With HSE03, we obtain for Mg₅Sn₂O₇ (C2/m) a theoretical electronic band gap of 1.54 eV.

Calculations on NaSnN (P6₃mc) with WC yield a theoretical electronic band gap of 1.08 eV.

With r²SCAN, we obtain for CoPtSi₄ (R-3m) a crystallographic density D_x of 7.162 g/cm^3, a ⟨d_NN⟩ of 2.322 Å, a cell length a of 3.879 Å, a c-axis length of 39.11 Å and a ⟨d_NN⟩ (Pt site, 8-fold coordination) of 2.476 Å.

Calculations on W3VS4Te4 (Pm) with r²SCAN yield a DOS near E_F (about ±0.4 eV) of 0.341 states/eV per atom.

With PBEsol, we obtain for Ti₆TaVC₄ (Cm) (3 GPa) a theoretical electronic band gap of 0.00 eV.

Calculations on Mg₂Cd₂Se₃Te (Pmm2) with SevenNet-l3i5 (machine-learned potential) yield a cell volume per atom of 30.0 Å³/atom.

With HSE06@PBE, we obtain for cotunnite (lead dichloride) (Pnma) (uniaxially strained by +0.8% along [100]) a theoretical electronic band gap of 4.78 eV. Experiment gives unstrained PbCl2 (orthorhombic, Pnma) a band gap of 4.88 eV (298 K).

Calculations on calcite-type GaBO3 (R-3c) with RPBE yield a cell volume per atom of 9.2 Å³/atom. Experimentally, it has a volume of 8.53 Å³/atom (100 K, diffraction).

Calculations on diamond (carbon) (uniaxially strained by -1.5% along [110]) with r2SCAN+D3(BJ) yield a lowest Γ-point phonon frequency excluding acoustic modes (imaginary reported as negative) of 1330 cm^-1, a ⟨ε_∞⟩ of 5.752 and a zero-frequency electronic refractive index (directional average) of 2.398. In experiments on unstrained C (diamond, Fd-3m), the electronic permittivity is 5.7 and the refractive index is 2.42 (visible light).

With PET-MAD-S 1.6 (machine-learned potential), we obtain for Sn₂S₂SeTe (P3m1) (remark: doubtful: it includes the strain energy of another functional's geometry) a ΔE_f of -0.06 eV per atom.

With PBEsol, we obtain for Li2TaNbO6 (R3) (-0.75% uniaxial strain along [0001]) an elastic strain energy of 0.399 meV per atom and a uniaxial stress σ (positive in tension) of -1.585 GPa.

Calculations on LaTiAl₂O₆ (P4/mmm) with SevenNet-l3i5 (machine-learned potential) yield a cell volume per atom of 10.2 Å³/atom.

With rVV10, we obtain for ScBN₂ (Pmma) (remark: without LO-TO splitting) a highest-frequency Γ mode without LO–TO splitting of 1182 cm^-1.

With r2SCAN+rVV10, we obtain for SnReTe4 (P3m1) a cell volume per atom of 28.7 Å³/atom.

Calculations on rock-salt cadmium telluride (Fm-3m) with r²SCAN yield a cell length a of 6.085 Å, a crystallographic density D_x of 7.077 g/cm^3, a ⟨d_NN⟩ of 3.042 Å, a minimum first-shell distance around Te of 3.042 Å and a longest Te–X distance (X = first-shell neighbor) of 3.042 Å. When CdTe (phase not stated) is measured, the density is 5.87 g/cm³ (4 K).

Calculations on Ga₃AlSbPAs₂ (Pm) (-0.75% biaxial strain parallel to (001)) with PET-MAD-S 1.6+D3(BJ) (machine-learned potential) yield an elastic strain energy of 1.198 meV per atom and an avg. in-plane stress (+ = tension) of -1.105 GPa.

Calculations on Mg₃SSe₂ (P3m1) (-1.5% axial strain along [11-20] at fixed cross-section) with GW (G₀W₀@PBE) yield a theoretical electronic band gap of 3.89 eV.

With MACE-MPA-0 (machine-learned potential), we obtain for KBaHfNbO6 (F-43m) a bulk modulus K of 162 GPa.

Calculations on Al₃B₃N₄P₂ (Amm2) with LDA yield a theoretical electronic band gap of 0.00 eV.

Calculations on LaLuTa₂O₈ (P2) with PBE (remark: doubtful) yield a CBM effective mass of 2.20 m_0.

Calculations on LaScO3 (P3m1) with PW91 yield a static dielectric constant κ of 25.4. Experimentally, LaScO3 (Pnma) has a static permittivity of 30 (298 K).

Calculations on HgZnBiCl (P3m1) with PET-OMat-S (machine-learned potential) yield a cell volume per atom of 34.1 Å³/atom.

With mBJ, we obtain for tetragonal lead titanium oxide (P4mm) a theoretical electronic band gap of 2.56 eV.

Calculations on AgCuAl₂ (Cm) (uniaxially strained by +0.8% along [001]) with r²SCAN yield a DOS near E_F (about ±0.2 eV) of 0.307 states/eV per atom and an average Fermi velocity of 10.26 10⁵ m/s.

Calculations on In₃PAsSb (Imm2) with TPSS yield a cell volume per atom of 30.3 Å³/atom.

With PET-OMat-S (machine-learned potential), we obtain for FeCo₂NiB₂ (Cm) a shear modulus (VRH average) of 109.3 GPa, a VRH Young's modulus of 286.7 GPa, a Poisson's ratio (Voigt–Reuss–Hill average) of 0.311, a longitudinal acoustic velocity (polycrystalline average) of 7.056 km/s, an aggregate shear-wave velocity V_S of 3.692 km/s and a Debye temperature (elastic) of 596.3 K.

With PBEsol+D3(BJ), we obtain for rutile SnO2 (P42/mnm) (+2% uniaxial strain along [001], other dimensions held) a theoretical electronic band gap of 0.62 eV. In the lab, unstrained SnO2 (P42/mnm) shows a band gap of 3.6 eV (bulk).

Calculations on Chevrel-phase NaMo₆Se₈ (8 GPa) with GFN1-xTB (tight binding) yield a DOS near E_F (about ±0.4 eV) of 0.707 states/eV per atom.

With MACE-MPA-0 (machine-learned potential), we obtain for NbGaP (P-62m) a cell volume per atom of 15.7 Å³/atom.

With PBEsol, we obtain for CdAgPO4 (Cmcm) (-1.5% biaxial strain in the (001) plane) a cell volume per atom of 12.2 Å³/atom.

With PBEsol, we obtain for HfSnO₄ (Cmmm) a CBM effective mass of 0.34 m_0.

Calculations on yttrium niobate (P2₁) with HSE06 yield a theoretical E_g (direct) of 4.384 eV. In the lab, YNbO4 (C2/c) shows a band gap of 4.1 eV.